DFT results

Formula & Symmetry & Case & Functional & Remark & Result & experiment \\
\hline
CrPt5 & P-62m, #189 & - & r²SCAN & not the ground state & density of states within about 0.2 eV of the Fermi energy 1.204 states/eV per atom; spin polarization near the Fermi level 48.20 %; largest single-site spin moment (m_max) 3.220 μB & - \\
Cu5Sn & R32 & on the lattice of Cu5Ge & r²SCAN & - & average nearest-neighbor distance 2.530 Å; average distance from the Sn site to its 12 nearest neighbors 2.577 Å & - \\
CsCa4As3 & P4/mmm, #123 & - & MS0 & - & harmonic mean of the directional hole effective masses 0.553 m_0 & - \\
barium aluminum tantalate & P4/mmm, #123 & - & MACE-MPA-0 (machine-learned potential) & - & formation energy per atom -3.07 eV/atom & - \\
K2AlTlI6 & R3 & on the lattice of K2ScTlI6 & MVS & - & computed bandgap 2.60 eV & - \\
B7P2As3Sb2 & R3m, #160 & +1.2% biaxial strain parallel to (11-20) & PBEsol & - & wavenumber of the lowest-lying optical phonon at the Brillouin zone centre (negative if imaginary) 63.24 cm⁻¹ & - \\
Rb2AsOF5 & I4mm & -1% biaxial strain in the (110) plane & HSE06 & - & computed bandgap 5.46 eV & - \\
In3AlS6 & Cm, #8 & +3.6% shear deformation between [100] and [010] & CHGNet 0.3.0+D3(BJ) (machine-learned potential) & without LO-TO splitting & ω_max(Γ) 484 cm⁻¹ & - \\
zirconium molybdate & C2/c, #15 & under uniaxial strain of -1.5% in the [001] direction & LDA & - & computed smallest direct gap 2.940 eV & - \\
SbNS2Cl6 & Immm, #71 & 1 GPa & HSE06+D3 & - & longest S bond length in the first coordination shell 1.474 Å; volume strain ε_V -7.943 % & - \\
TiMo2Ga & P4/mmm, #123 & - & r2SCAN+SOC & - & density of states within about 0.2 eV of the Fermi energy 0.488 states/eV per atom & - \\
PtF2Br2 & Cmmm & - & HSE06+D3(BJ) & - & bulk elastic modulus 30 GPa & - \\
Ba2Lu2Ag2SeS5 & Cm, #8 & - & MACE-MPA-0 (machine-learned potential) & - & average volume per atom 24.8 Å³ per atom & - \\
BiSb3O8 & C2, #5 & (001) biaxial strain, ε_∥ = +3%, ε_⊥ = 0 & PBEsol & - & low-frequency dielectric constant 24.5 & - \\
Pd5Ag3 & Cmmm, #65 & - & r²SCAN & without LO-TO splitting & ω_max(Γ) 201 cm⁻¹ & - \\
Ba2CdC3N6 & C2/m, #12 & - & PET-MAD-S 1.6 (machine-learned potential) & - & frequency of the highest optical mode at Γ in the computed cell 1996 cm⁻¹ & - \\
ZrSe & P-6m2 & on the lattice of ZrTe & HSE06 & - & computed bandgap 0.00 eV & - \\
RbKPdBr2Cl2 & P2/m, #10 & - & PBEsol & doubtful & mean high-frequency relative permittivity 3.004; mean long-wavelength refractive index 1.733 & - \\
beryllium oxide & I4/m, #87 & +3% biaxial strain parallel to (001) & PBEsol & - & computed bandgap 5.98 eV & unstrained BeO (wurtzite, P63mc): band gap 10.6 eV \\
Ta3CuAl2 & P2/m & - & PBEsol & - & wavenumber of the lowest-lying optical phonon at the Brillouin zone centre (negative if imaginary) 67.91 cm⁻¹; electron-phonon interaction constant lambda 0.512; 300 K electron mean free path 5.830 nm & - \\
L12 titanium trialuminide & - & under uniaxial strain of +0.5% in the [110] direction & GW (G₀W₀@PBE) & - & computed bandgap 0.00 eV & unstrained TiAl3 (phase not stated): band gap 0 eV (metallic, no gap) \\
TaRhCo4 & F-43m, #216 & - & r²SCAN & doubtful & average volume per atom 12.3 Å³ per atom & - \\
Cd4Zn2SSe5 & P3m1 & - & PBEsol & doubtful & mean high-frequency relative permittivity 7.475; average lattice thermal conductivity at 300 K 4.276 W m⁻¹ K⁻¹; phonon thermal conductivity perpendicular to the c-axis at 300 K 4.722 W m⁻¹ K⁻¹; κ_L along the c axis at 300 K 3.385 W m⁻¹ K⁻¹; isotopically pure lattice thermal conductivity κ_pure at 300 K, averaged over x, y and z 4.378 W m⁻¹ K⁻¹; mean long-wavelength refractive index 2.734 & - \\
Au3TaS4 & P-43m, #215 & - & PBEsol & - & effective mass of electrons 0.22 m_0 & - \\
Rh2CuTi3 & Cmmm & - & HSE06 & - & average volume per atom 14.5 Å³ per atom & - \\
CsRbN3I & P42_12, #90 & - & rMS-RPBEl & doubtful & harmonic mean of the directional hole effective masses 4.884 m_0 & - \\
L12 Pd3Sn & - & - & vdW-DF3-opt1 & - & average volume per atom 15.9 Å³ per atom & volume 15.61 Å³/atom (diffraction) \\
NaLiAu2F8 & C2/m, #12 & (001) biaxial strain, ε_∥ = +3.6%, ε_⊥ = 0 & r²SCAN & - & E_strained − E_unstrained 9.276 meV per atom; mean in-plane stress σ_∥ (positive = tensile) 2.608 GPa & - \\
LaScSb & P4/nmm, #129 & - & HSE06 & - & density of states within about 0.4 eV of the Fermi energy 0.709 states/eV per atom; frequency of the highest optical mode at Γ in the computed cell 243.1 cm⁻¹ & - \\
MgLuNO & Pmc2_1, #26 & constrained to the MgLaNO lattice & PBEsol & without LO-TO splitting & ω_max(Γ) 488 cm⁻¹ & - \\
Zn4Hg2Se2TeS3 & C2, #5 & - & SevenNet-0 (machine-learned potential) & without LO-TO splitting & ω_max(Γ) 251 cm⁻¹ & - \\
Mo3S4Se2 & P3m1, #156 & constrained to the Zr3S4Se2 lattice & MS-PBEl & - & computed bandgap 0.00 eV & - \\